[SevenNet-l3i5 (machine-learned potential)] In3PtSn8 (Pm-3m, no. 221): volume = 30.8 Å³ per atom
[r²SCAN+D3(BJ)] CCl2Lu2 (R-3m, no. 166): volume = 20.1 Å³ per atom
[r2SCAN] 2H-copper(I) aluminate (P63/mmc, no. 194), at a pressure of 8 GPa: volume = 9.5 Å³ per atom [experimental value: CuAlO2 (P63/mmc) at ambient pressure: volume 9.99 Å³/atom (diffraction)]
[r²SCAN+D3(BJ)] Tl2O2ClI (Pmm2), +3.6% biaxial strain in the (001) plane: volume = 24.3 Å³ per atom
[HSE06] In4AlP4As (Imm2): volume = 25.1 Å³ per atom
[HSE06] Hg4ZnS4Te (Imm2): volume = 26.3 Å³ per atom
[WC] Ba3OSn (Imma, no. 74): volume = 31.5 Å³ per atom [experimental value: Ba3OSn (Pm-3m): volume 32.34 Å³/atom (diffraction)]
[r²SCAN+SOC] Cu2InSn4 (R-3m, no. 166): volume = 22.9 Å³ per atom